LDA run on P2OSe2 (P4/nmm) finished: volume = 16.1 Å³ per atom
GGA-PBE run on Mn₃Sn (P6₃/mmc) finished: largest spin moment on one atom = 1.816 μB; vs experiment: ordered moment = 3 μB (for Mn, by neutron diffraction)
PET-OMAD-S (machine-learned potential) run on Mg₂ZrTiS₆ (R3), -1% axial strain in the [112̄0] direction (remark: without LO-TO splitting) finished: highest zone-center phonon = 353 cm⁻¹
r²SCAN run on ZrMo₅N₆ (C2/m) finished: density of states within about 0.4 eV of the Fermi level = 0.369 states/eV per atom
HSE03 run on Al₃NPAs (P3m1), +0.75% axial strain in the [0001] direction finished: calculated band gap = 0.00 eV
HSE run on Fe3TlTe3 (P63/m), -1% uniaxial strain along [0001] finished: calculated band gap = 0.00 eV
GGA-PBEsol run on GaScN₂ (P3m1) finished: lowest optical phonon at the zone centre (negative if imaginary) = 144.7 cm⁻¹, mean electronic relative permittivity = 6.602, long-wavelength refractive index (mean over directions) = 2.570, birefringence (extraordinary less ordinary index) = -0.038
GGA-PBEsol run on BaCdF2Cl2 (R-3m) finished: calculated smallest direct gap = 2.946 eV
GGA-PBE run on Pd₃RuGe₂Si₂ (Pm) finished: volume = 15.3 Å³ per atom
LDA run on SnSi3 (Pmn21), +3.6% shear strain between [010] and [100] finished: calculated band gap = 0.19 eV
PET-OMat-S (machine-learned potential) run on Ag₂NiSn (Pm), +0.75% biaxial strain parallel to (001) finished: energy relative to the unstrained cell = 0.629 meV/atom, mean in-plane stress, positive in tension = 0.779 GPa
GGA-PBE run on YLuAl₂O₆ (I4̄2m) (remark: doubtful: it includes the strain energy of another functional's geometry) finished: formation energy = -3.22 eV per atom